| formula | symmetry | case | method | remark | result | measured |
|---|---|---|---|---|---|---|
| LiN3 (lithium azide) | R-3m, #166 | (11-20) surface, 9.7 Å film | PBEsol+D3(BJ) | - | ionization potential 5.95 eV | - |
| SeS2 (selenium disulfide) | P1, #1 | - | rVV10 | - | a 4.391 Å; b lattice parameter 6.306 Å; cell parameter along the c axis 6.336 Å | - |
| Li2InGaSe4 | I-4, #82 | - | HSE06 hybrid DFT | - | theoretical largest energy gap near the Fermi level 2.850 eV; theoretical energy separation between the highest filled and lowest empty states 2.850 eV | - |
| Fe3Al2 | Fdd2, #43 | - | DFT-LDA | - | density of states N(E) averaged over approximately E_F ± 0.2 eV 0.756 states/eV per atom; spin polarization around the Fermi energy -41.09 %; maximum atom-resolved spin moment 2.210 μB | - |
| AgHg2GaSe3S | Cm, #8 | - | HSE06 hybrid DFT | - | E_form -0.44 eV per atom | - |
| ZrTiSn2Te8 | Cm, #8 | - | rev-vdW-DF2 | - | mixing enthalpy with respect to Cmc21 TiSnTe4 and Cmc21 ZrSnTe4 1.553 meV atom⁻¹ | - |
| ZnV2O6 (zinc metavanadate) | Amm2, #38 | (1 1 0) surface, 7.4 Å film | HSE06 hybrid DFT | - | theoretical lowest direct bandgap 3.696 eV | bulk ZnV2O6 (C2/m): smallest direct gap = 2.6 eV (powder, diffuse reflectance) |
| Y2In4O9 | Cm, #8 | - | r2SCAN meta-GGA | - | volume 12.8 A^3/atom | - |
| ScAl2Si | P4/mmm | In substituting for Al, 1 in 16 | DFT-LDA | - | density of states N(E) averaged over approximately E_F ± 0.4 eV 0.400 states/eV per atom | - |
| InAl6Sb7 | R3m | - | r2SCAN meta-GGA | - | E_form -0.26 eV per atom | - |
| (11-20) La3Bi2Te surface | P-3m1, #164 | 6.9 Å film | r2SCAN+rVV10 | - | density of states N(E) averaged over approximately E_F ± 0.2 eV 0.492 states/eV per atom | - |
| (1 0 1) Ti4NiGe3 surface | I4/mcm, #140 | 11.0 Å film | PET-OMat-S (machine-learned potential) | - | surface formation energy 1.66 J m⁻² | - |
| SrMgPtGa2 | Imm2, #44 | - | MACE-MPA-0 (machine-learned potential) | - | bulk modulus K 51 GPa | - |
| BaMo3Se3 | P63/m | (10-10) surface, 7.7 Å film | HISS | doubtful | E_vac − E_F 2.66 eV | - |
| (0 1 0) Ga3Al2P2Sb3 surface | Cm, #8 | 6.2 Å film | N12-SX | - | ionization potential 5.21 eV | - |
| ScCu2Al3 | P6/mmm, #191 | - | GGA-PBEsol | - | volume 15.5 A^3/atom | - |
| Rb (rubidium) | I4/mmm, #139 | (0 0 1) surface, 16.0 Å film | r2SCAN meta-GGA | doubtful | density of states N(E) averaged over approximately E_F ± 0.2 eV 1.008 states/eV per atom | - |
| SiTe2 (silicon ditelluride) | C2/c, #15 | In substitutional on Si, 1 in 12 | BEEF-vdW | doubtful: it includes the strain energy of another functional's geometry | ΔE_sub 0.05 eV | - |
| TaV5W4 | P4/mmm, #123 | - | r2SCAN meta-GGA | - | a 3.077 Å; cell parameter along the c axis 15.49 Å; ρ_calc 13.26 g/cm3; mean nearest-neighbor separation 2.655 Å; minimum nearest-neighbour distance 2.634 Å | - |
| Bi3SbO2S4 | Cm | - | r2SCAN meta-GGA | - | ρ_calc 6.361 g/cm3; mean nearest-neighbor separation 2.387 Å; a 11.15 Å; b lattice parameter 4.106 Å; cell parameter along the c axis 10.58 Å; angle β between the conventional lattice vectors a and c 101.5 ° | - |
| Cu2ZrF8 | I422 | (101) surface, 9.4 Å film | HISS | - | magnetic moment per atom 0.18 μ_B/atom | - |
| CsCaI3 (cesium calcium iodide) | Cmcm, #63 | - | DD-RSH-CAM | - | theoretical largest energy gap near the Fermi level 5.702 eV; theoretical energy separation between the highest filled and lowest empty states 5.702 eV | - |
| YCrO4F | C2/m, #12 | neutral O-site vacancy (site 1 of 3), 28-atom cell, from the pure elements | DFT-LDA | doubtful: it includes the strain energy of another functional's geometry | defect formation energy 4.14 eV | - |
| IrSn | P-3m1, #164 | Ti substitutional on Sn, 1 in 18 | SOGGA | doubtful: it includes the strain energy of another functional's geometry | ΔE_sub 0.07 eV | - |